When V in Pm-3n is calculated with GAM, the volume is 13.8 Å³/atom. Experiment gives V (Im-3m) a volume of 13.86 Å³/atom (diffraction).
When MgZn2Sb2 in C2/m is calculated with SevenNet-0 (machine-learned potential), the volume is 24.5 Å³/atom.
When GaIn2AsP2 in I-4m2 is calculated with PBE0 (remark: doubtful: the cell isn't fully relaxed), the volume is 24.7 Å³/atom.
We ran DFT-LDA on InHf2C MAX phase and found that its volume is 16.8 Å³/atom.